{"compound": "Cd3Se2Te", "space_group": "#36", "system": "uniaxial [100] strain of -2.4%", "method": "DFT-PBEsol", "cell volume per atom [Å³ per atom]": 29.8}
{"compound": "TaNb2W3", "space_group": "#1", "method": "DFT-PBEsol", "heat of formation [eV atom⁻¹]": -0.08}
{"compound": "Zr3Mo3C2N4", "space_group": "#164", "method": "PET-MAD-S 1.6 (machine-learned potential)", "remark": "without LO-TO splitting", "maximum zone-center phonon frequency (no LO-TO splitting) [cm^-1]": 642}
{"compound": "cubic RbMgF3", "method": "PET-OMAD-S (machine-learned potential)", "cell volume per atom [Å³ per atom]": 13.4}
{"compound": "AuInH4", "space_group": "#65", "method": "rev-vdW-DF2", "calculated E_g [eV]": 0.00}
{"compound": "ordered In0.5Ga0.5P0.5Sb0.5", "space_group": "#25", "system": "(001) in-plane biaxial strain of -0.8%", "method": "TASK", "calculated E_g [eV]": 0.35}
{"compound": "PbSnTi2O6", "space_group": "#123", "method": "revPBE", "remark": "doubtful", "CBM effective mass [mₑ]": 0.68}
{"compound": "MgNiFe4O8", "space_group": "#160", "method": "DFT-PBE", "remark": "doubtful", "magnetic moment [Bohr magnetons per atom]": 0.84, "experiment": "MgNiFe4O8 (alloy, Fd-3m): saturation moment per atom 0.2132 μB (nanostructure, 5 K, SQUID saturation magnetization)"}